CuSiO3·H2O (space group R-3) by vdW-DF3-opt2 -> atomic volume 10.0 Å3/atom [experiment: volume = 9.92 Å³/atom (diffraction)]
zinc-blende AlSb by BLYP -> ΔEf -0.39 eV per atom [experiment: formation enthalpy = -50.2 kJ/mol (zincblende, 300 K)]